DFT results

rhombohedral Ni3Au2Ga2 (R-3m, #166)
functional: HSE
average volume per atom: 14.0 A^3/atom

monoclinic Ni3As2Te2 (C2/m, #12)
functional: PET-OMat-S (machine-learned potential)
average volume per atom: 17.9 A^3/atom

rhombohedral Ti3WCu3 (R3m, #160)
functional: GGA-PBEsol
average volume per atom: 14.3 A^3/atom

A15 V3Pt (Pm-3n), at 1.5 GPa
functional: GGA-PBEsol
average volume per atom: 13.3 A^3/atom
lab value: V3Pt (Pm-3n) at ambient pressure: volume = 13.89 Å³/atom (diffraction)